Simulation summary

According to r2SCAN, a neutral fluorine monovacancy (V_F) in orthorhombic YF3 (Pnma) has an energy of a vacancy of the most electronegative element of 6.82 eV and a change of the net moment by a vacancy of 1 μB.
At the r²SCAN+rVV10 level, chalcopyrite GaAgSe2 (nonmagnetic calculation) shows a volume of 24.5 Å³/atom. Experiment gives GaAgSe2 (I-42d) a volume of 24.26 Å³/atom (diffraction).
According to r2SCAN, 1T-ZrTe2 has a density of 5.89 g/cm³, an energy above competing phases of -86 meV/atom, a cohesive energy of 4.48 eV/atom and a states at Fermi level of 0.14 per eV per atom. Experiment gives ZrTe2 (P-3m1) a density of 6.38 g/cm³ and a cohesive energy of 4.58 eV per atom (heats of formation).
According to r2SCAN, Y7In3N2 (Cmmm) has a bulk modulus of 77 GPa.
According to r2SCAN, Zr2B (R-3m) has a net moment of 0.00 μB/atom.
According to r2SCAN, a (12-32) slab of NiMn3Hf2 (R-3m) has a surface energy of 2.20 J/m2.
At the r2SCAN level, V5Ge3B (P63/mcm) shows a bulk modulus of 138 GPa.
According to r²SCAN+U, CuNi7Ta16O48 (P-1) has a shear modulus of 91 GPa and a Young's modulus of 237 GPa.
At the r²SCAN+rVV10 level, PbTeO3 (P21/m) shows a density of 7.56 g/cm³, an energy above competing phases of 45 meV/atom and a cohesive energy of 4.05 eV/atom. Measurements on PbTeO3 (tetragonal) find a density of 7.54 g/cm³ (calculated from X-ray cell).
At the the study of adsorption in HSE06 (starting from r²SCAN's structures) level, a (102) slab of Ga4GeSb2Te (I-42m) (remark: at this coverage) shows an adsorption energy of H by HSE06 of 0.15 eV.
According to r2SCAN, Ga2GeO5 (Pnnm) has a volume of 12.3 Å³/atom.
According to r2SCAN, Nb3Al2 (P4/mbm) has a shear modulus of 104 GPa and a Young's modulus of 258 GPa.
At the r2SCAN level, the (211) surface of TiRuGe (Ima2) shows a surface energy of 2.12 J/m2.
At the BEEF-vdW, on RPBE's structures level, a (001) slab of TcNbZr (I4mm) shows an adsorption energy of H by BEEF-vdW of -0.78 eV.
According to r2SCAN, In4Pt4Sr3 (Immm) has a shear modulus of 20 GPa and a Young's modulus of 55 GPa.
At the r2SCAN level, VBiCa2O6 (Cmc21) shows a flatness of the equilibrium shape of 1.145 and a mean surface energy of the equilibrium shape of 0.72 J/m².
According to r2SCAN, the (11-21) surface of Mn3N (P6322) (remark: on (11−21), with the saddle 0.14 eV below the gas) has a barrier to splitting gaseous H2O in r2SCAN of 0.00 eV.
At the HSE06 with spin-orbit coupling level, Pb3As2 (R-3m) shows a narrowing of HSE06's band gap by spin-orbit coupling of 0.00 eV.
At the r2SCAN level, a (113) slab of Al3Ag6Mg (P21/m) shows a work function of 4.52 eV.
According to r2SCAN, Pb3BaO4 (P-62c) has a density of 8.13 g/cm³, an energy above competing phases of -9 meV/atom and a cohesive energy of 4.41 eV/atom.
At the r2SCAN level, Y3AlSe6 (Cmc21) shows an energy of formation of -1.89 eV/atom.
According to DD-RSH-CAM, V2Ca2O7 (P-1) has a theoretical band gap of 6.35 eV. When V2Ca2O7 (P-1) is measured, the band gap is 2.67 eV (powder, UV-visible absorption edge).
According to r²SCAN+U+rVV10, NiTeO3 (Pnma) has a density of 6.74 g/cm³ and an energy above competing phases of 25 meV/atom.
According to r2SCAN, Ni4Ga3Ge (R3) has a spin polarisation of the current, negative for the minority spin of 0.00 %, a lowest plasma frequency of any direction of 4.09 eV, a highest plasma frequency of any direction of 4.26 eV, a resistivity times mean free path of 17.2 10⁻¹⁶ Ω m², a resistivity times mean free path, along the best axis of 16.5 10⁻¹⁶ Ω m² and a resistivity times mean free path, along the worst axis of 17.6 10⁻¹⁶ Ω m².
According to r2SCAN, a (150) slab of Ru2YSi (Cmcm) has a work function of 4.09 eV.
According to r2SCAN, TiAuGa2 (P4/mmm) has a shear modulus of 51 GPa and a Young's modulus of 136 GPa.
According to r2SCAN, Nb11W5 (Pm-3m) has a shear modulus of 39 GPa and a Young's modulus of 110 GPa.
At the HSE06 level, WCa3O6 (R3) shows a theoretical band gap of 5.03 eV. In the lab, WCa3O6 (P21/c) shows a band gap of 3.6 eV (powder, diffuse reflectance).
At the r2SCAN level, AlMo6Ge (P-4m2) shows a volume of 15.1 Å³/atom.
At the r2SCAN level, V6CuO15 (P1) shows an energy of formation of -2.37 eV/atom.
At the r2SCAN level, CrNb2B2 (P4/mbm) (remark: the magnetic order is undecided) shows a net moment of 0.03 μB/atom.
According to r2SCAN, VSiAs (P4/nmm) has a net moment of 0.00 μB/atom.